DFT results

Formula; Space group; Method; Atomic volume [Å³/atom]; measured
Sr2PI; R-3m, no. 166; r²SCAN+rVV10; 34; -
KBiSe2; R-3m, no. 166; r²SCAN+rVV10; 30; volume 30.22 Å³/atom (298 K, diffraction)